GGA-PBE gives BiFeO3 (R3c) (with the lattice vectors of BiNiO3) an electronic DOS in a window of about ±0.2 eV centered on the Fermi energy of 0.629 states/eV per atom, a spin polarization around the Fermi energy of -58.03 % and a max. atomic spin moment m_s of 2.933 μ_B. Measurements on BiFeO3 (R3c) find an ordered moment of 3.9 μB (for Fe, give or take 0.2, including the spin that spreads onto neighbouring oxygen, at 5 K, by inelastic neutron scattering, on a single crystal).
rev-vdW-DF2 gives WMoSe2Te2 (P3m1) (ε_biax = +3% in the (0001) plane) a calculated lowest direct band-gap energy E_dir of 0.883 eV.
PBE0 predicts that h-ScN has a calculated lowest direct band-gap energy E_dir of 3.028 eV. In experiments on ScN (rock-salt, Fm-3m), the smallest direct gap is 2.1 eV.
GGA-PBE gives Sn3Si (P3m1) (remark: doubtful) an electronic DOS in a window of about ±0.2 eV centered on the Fermi energy of 0.131 states/eV per atom.
PBE+D3(BJ) gives In2SeS (P-3m1) a volume of 27.6 A^3/atom.
r²SCAN gives PdBi (P6_3/mmc) a volume of 22.7 A^3/atom. Experiment gives it a volume of 22.04 Å³/atom (diffraction).
GGA-PBE predicts that TiO2 (P4_2/nmc) (with the lattice vectors of HfO2) has a calculated lowest direct band-gap energy E_dir of 2.129 eV. Experiment gives unstrained TiO2 (anatase, I41/amd) a smallest direct gap of 3.5 eV.
GGA-PBEsol predicts that spinel CuGa2O4 (Fd-3m) has a lattice parameter along the a axis of 8.327 Å, a calculated density of 6.142 g cm⁻³ and a nearest-neighbor distance averaged over all atoms of 1.972 Å. In experiments on CuGa2O4 (Fd-3m), a = 8.304 Å (spinel) and the density is 6.17 g/cm³ (spinel, X-ray density).
GGA-PBE predicts that tetragonal perovskite PbTiO3 (uniaxial strain ∥ [001]: +1.6%, transverse dimensions constant) has an E(ε) − E(0) of 0.214 meV/atom and a uniaxial stress (tension positive) of 0.712 GPa.
GGA-PBE predicts that K2TaNbS6 (Pmm2) has a lattice parameter along the a axis of 4.717 Å, a lattice parameter b of 9.445 Å, a lattice parameter c of 5.725 Å, a calculated density of 3.544 g cm⁻³, a nearest-neighbor distance averaged over all atoms of 2.525 Å and a minimum Nb–neighbor distance d_min of 2.207 Å.
DFT-LDA predicts that LiCa3MgB3N6 (R-3m) (ε_biax = +2.4% in the (0001) plane) has a calculated band-gap energy of 1.92 eV.
GGA-PBEsol gives Ga4PAs2Sb (I-42m) a lattice parameter along the a axis of 5.724 Å, a lattice parameter c of 11.39 Å, a calculated density of 5.174 g cm⁻³ and a nearest-neighbor distance averaged over all atoms of 2.422 Å.
BLYP+D3 gives PbZnSeTe (Pmm2) an enthalpy of formation of -0.46 eV atom⁻¹.
PET-OMat-S (machine-learned potential) gives Ga2Te5 (I4/m) a volume of 34.0 A^3/atom.
r2SCAN+rVV10 predicts that ZnGeO2 (P4mm) (remark: doubtful) has a direction-averaged hole mass m_h (harmonic mean) of 0.908 m₀.
HSE predicts that MgZnO2 (R3m) has a calculated band-gap energy of 3.21 eV. Experimentally, Mg0.5Zn0.5O (alloy) has a band gap of 4.5 eV (film).